crystal; symmetry; method; isotropic shear modulus [GPa]; isotropic Young's modulus [GPa]; isotropic Poisson's ratio; elastic constant C11 [GPa]; elastic constant C12 [GPa]; elastic constant C13 [GPa]; experimental value
Ti3AlC2; P6_3/mmc; SCAN; 138; 324; 0.178; 383; 81.1; 69.4; shear modulus 124 GPa (295 K, pulse-echo ultrasound), Young's modulus 297.5 GPa (295 K, pulse-echo ultrasound), Poisson's ratio 0.2